Task: estimate the LDA result for MnFeSe2 in P-4m2 (-1.2% biaxial strain in the (001) plane).
Answer: total magnetic moment per atom 0.42 μ_B/atom

Task: estimate the HSE result for MnSe in R-3m ((0001) biaxial strain, ε = +1%).
Answer: total magnetic moment per atom 0.00 μ_B/atom

Task: estimate the GGA-PBEsol result for Fe3Sn2 in R-3m.
Answer: total magnetic moment per atom 1.19 μ_B/atom
In experiments on Fe3Sn2 (R-3m), the net moment is 1.18 μB/atom (roughly, at 5 K).

Q: What does RPBE give for gamma′-Fe3NiN (P = 6 GPa)?
A: The total magnetic moment per atom is 1.38 μ_B/atom.
Measurements on Fe3NiN (Pm-3m) at ambient pressure find a saturation moment per atom of 1.43 μB (powder).

Task: estimate the GGA-PBEsol result for VTiSi in F-43m.
Answer: total magnetic moment per atom 1.14 μ_B/atom

Task: estimate the RPBE result for L21 MnRh2Ti.
Answer: total magnetic moment per atom 1.20 μ_B/atom

Task: estimate the PW91 result for PtCo2Pd5 in Pm.
Answer: total magnetic moment per atom 0.72 μ_B/atom

Task: estimate the GGA-PBEsol result for CeNiAs in P63/mmc.
Answer: total magnetic moment per atom 0.26 μ_B/atom

Task: estimate the GGA-PBEsol result for Sr2HfRuO6 in P4/mmm.
Answer: total magnetic moment per atom 0.11 μ_B/atom

Task: estimate the GGA-PBE result for Ca3TiCAs2 in P-6m2 (remark: not the ground state).
Answer: total magnetic moment per atom 0.17 μ_B/atom

Q: What does PBE+U give for Cs3YV2O8 in P-3m1?
A: The total magnetic moment per atom is 0.00 μ_B/atom.

Task: estimate the RPBE result for V2WMoS8 in P-6m2 ((0001) biaxial strain, ε = +0.75%).
Answer: total magnetic moment per atom 0.13 μ_B/atom

Q: What does GGA-PBEsol give for Ta2RuCo in P4/mmm (remark: not the ground state; doubtful)?
A: The total magnetic moment per atom is 0.31 μ_B/atom.

Task: estimate the r²SCAN result for MnS in R-3m (-2.4% biaxial strain in the (0001) plane).
Answer: total magnetic moment per atom 0.00 μ_B/atom

Task: estimate the PBE+U result for VAlO3 in R3c (spins ferromagnetic).
Answer: total magnetic moment per atom 0.40 μ_B/atom

Q: What does r²SCAN give for FePt in Pm-3m (remark: not the ground state)?
A: The total magnetic moment per atom is 1.81 μ_B/atom.
In the lab, FePt (L1_0, P4/mmm) shows a saturation moment per atom of 1.7 μB (approximate value, magnetometry).

Q: What does GGA-PBEsol give for Ba2FeNbO6 in P4/mmm ((001) biaxial strain, ε = -1%)?
A: The total magnetic moment per atom is 0.39 μ_B/atom.

Task: estimate the GGA-PBEsol result for RbTi2PCl6 in P4/mmm (remark: doubtful).
Answer: total magnetic moment per atom 0.60 μ_B/atom

Task: estimate the PBE+U result for Gd4Co2In5 in P2/m.
Answer: total magnetic moment per atom 2.52 μ_B/atom

Task: estimate the PBE+D3(BJ) result for Mo2VReS8 in P-6m2 ((0001) biaxial strain, ε = +1%).
Answer: total magnetic moment per atom 0.11 μ_B/atom

Task: estimate the GGA-PBEsol result for FePtNi2 in Pmma.
Answer: total magnetic moment per atom 1.18 μ_B/atom

Task: estimate the r²SCAN result for Ru3Co2Ni in P4/mmm.
Answer: total magnetic moment per atom 1.21 μ_B/atom

Task: estimate the GGA-PBEsol result for MnFe3Ni4 in P2/m ((001) biaxial strain, ε = +1.5%).
Answer: total magnetic moment per atom 1.54 μ_B/atom

Task: estimate the GGA-PBE result for MnVCS in P3m1 ((0001) biaxial strain, ε = +1.2%).
Answer: total magnetic moment per atom 0.48 μ_B/atom

Q: What does AM05 give for Fe2Co3Ag3 in P4mm?
A: The total magnetic moment per atom is 1.33 μ_B/atom.

Task: estimate the GGA-PBE result for RuCo3Si4 in R3 (+2% (0001) biaxial strain, out-of-plane dimension fixed).
Answer: total magnetic moment per atom 0.12 μ_B/atom

Task: estimate the GGA-PBE result for an atomically thin sheet of VCrCl6 (uniaxial strain ε_yy = -0.5%, y in-plane and ⊥ shortest lattice vector).
Answer: total magnetic moment per atom 0.62 μ_B/atom

Task: estimate the PBE+U result for Cs2MnW3O12 in R-3m.
Answer: total magnetic moment per atom 0.17 μ_B/atom

Task: estimate the GGA-PBE result for Gd3CeO4 in Amm2 (P = 10 GPa).
Answer: total magnetic moment per atom 3.04 μ_B/atom

Q: What does PBE+U give for Ag2CoSiO4 in Pc?
A: The total magnetic moment per atom is 0.38 μ_B/atom.

Q: What does LDA give for B2 CoFe in Pm-3m?
A: The total magnetic moment per atom is 2.29 μ_B/atom.
When it is measured, the saturation moment per atom is 2.42 μB (ordered alloy).

Q: What does GGA-PBE give for RhCo3 in Cmmm?
A: The total magnetic moment per atom is 1.44 μ_B/atom.